Within r2SCAN+rVV10, tetragonal sodium indium aluminum sulfide (Na$_{2}$InAlS$_{4}$) in I$\bar{4}$ is found to have a cell volume per atom of 23.9 A^3/atom.
KTl2RuCl6 in Pmmn was studied in r2SCAN+rVV10, where its cell volume per atom equals 29.5 A^3/atom.
tetragonal magnesium manganese iron oxide (MgMnFeO$_{4}$) in P4$_{1}$22 was studied in r2SCAN+U, where its cell volume per atom equals 10.5 A^3/atom.
monoclinic C$_{4}$H$_{18}$Cl$_{4}$CoN$_{8}$O$_{4}$ in P2$_{1}$/c was studied in r2SCAN+rVV10, where its cell volume per atom equals 9.9 A^3/atom. Measurements on it find a volume of 10.38 Å³/atom (293 K, diffraction).
La2Rh3Sb2 in I213 was studied in r2SCAN, where its cell volume per atom equals 23.7 A^3/atom.
SbP4O12 in P21 was studied in r2SCAN, where its cell volume per atom equals 14.9 A^3/atom.
tetragonal Mn-Ni-Rh compound Mn$_{2}$NiRh$_{9}$ in P4/mmm was studied in r2SCAN, where its cell volume per atom equals 13.5 A^3/atom.
monoclinic strontium iridium tantalum oxide (Sr$_{2}$IrTaO$_{6}$) in C2/m was studied in r2SCAN, where its cell volume per atom equals 12.6 A^3/atom.
Within r2SCAN+rVV10, trigonal Y$_{2}$PoS$_{2}$ in P$\bar{3}$m1 is found to have a cell volume per atom of 27.1 A^3/atom.
monoclinic Y-Pd-Sn compound Y$_{2}$PdSn$_{3}$ in Cm was studied in r2SCAN, where its cell volume per atom equals 24.2 A^3/atom.
tetragonal Y-Hf-Ir compound YHf$_{2}$Ir$_{2}$ in I4/mmm was studied in r2SCAN, where its cell volume per atom equals 21.6 A^3/atom.
Within r2SCAN, monoclinic tin(II) metaphosphate in C2/c is found to have a cell volume per atom of 16.4 A^3/atom.
rhombohedral sodium americium sulfide (NaAmS$_{2}$) in R$\bar{3}$m was studied in r2SCAN, where its cell volume per atom equals 23.7 A^3/atom.
monoclinic cesium rubidium potassium hydride (CsRbKH$_{3}$) in P2$_{1}$/m was studied in r2SCAN+rVV10, where its cell volume per atom equals 26.6 A^3/atom.
trigonal potassium manganese technetium oxide (KMnTc$_{2}$O$_{8}$) in P$\bar{3}$m1 was studied in r2SCAN, where its cell volume per atom equals 16.8 A^3/atom.
tetragonal PrGdZn$_{2}$As$_{2}$O$_{2}$ in P4mm was studied in r2SCAN, where its cell volume per atom equals 18.2 A^3/atom.
Within r2SCAN, Ca3NiSi3 in C2/m is found to have a cell volume per atom of 21.0 A^3/atom.
Within r2SCAN, VFe2Co in P4/mmm is found to have a cell volume per atom of 12.0 A^3/atom.
rhombohedral SrCdAsI in R$\bar{3}$m was studied in r2SCAN+rVV10, where its cell volume per atom equals 32.2 A^3/atom.
Within r2SCAN+rVV10, monoclinic C$_{14}$H$_{12}$O$_{10}$Pb$_{2}$S$_{2}$ in P2$_{1}$/c is found to have a cell volume per atom of 10.8 A^3/atom.
Within r2SCAN, tetragonal Sr-Ag-Al compound SrAg$_{2}$Al$_{2}$ in I4/mmm is found to have a cell volume per atom of 22.3 A^3/atom.
trigonal cesium thallium magnesium iodide (Cs$_{3}$TlMg$_{2}$I$_{8}$) in P$\bar{3}$m1 was studied in r2SCAN+rVV10, where its cell volume per atom equals 48.4 A^3/atom.
Within r2SCAN, monoclinic Ti-Cu-Zn compound Ti$_{3}$Cu$_{2}$Zn in P2/m is found to have a cell volume per atom of 14.6 A^3/atom.
Within r2SCAN, Sc2Ag2In in P4/mbm is found to have a cell volume per atom of 20.6 A^3/atom.
Fe7Se8 in P3121 was studied in r2SCAN, where its cell volume per atom equals 18.4 A^3/atom. When it is measured, the volume is 17.27 Å³/atom (diffraction).
Within r2SCAN+rVV10, Ag5SiTe6 in C2/m is found to have a cell volume per atom of 24.3 A^3/atom.
CaSiN2 in Pbca was studied in r2SCAN, where its cell volume per atom equals 12.1 A^3/atom. Measurements on it find a volume of 12.11 Å³/atom (150 K, diffraction).
monoclinic Na$_{2}$HfGeSe$_{4}$ in P2/m was studied in r2SCAN, where its cell volume per atom equals 23.4 A^3/atom.
orthorhombic LiMnGeO$_{4}$ in Imma was studied in r2SCAN+U, where its cell volume per atom equals 10.1 A^3/atom.
monoclinic RbLaSiSe$_{4}$ in P2$_{1}$ was studied in r2SCAN+rVV10, where its cell volume per atom equals 29.9 A^3/atom.
Within r2SCAN, K2Cu2MgSe4 in C2/m is found to have a cell volume per atom of 23.6 A^3/atom.
Within r2SCAN, Ca2YNi9 in R-3m is found to have a cell volume per atom of 14.1 A^3/atom.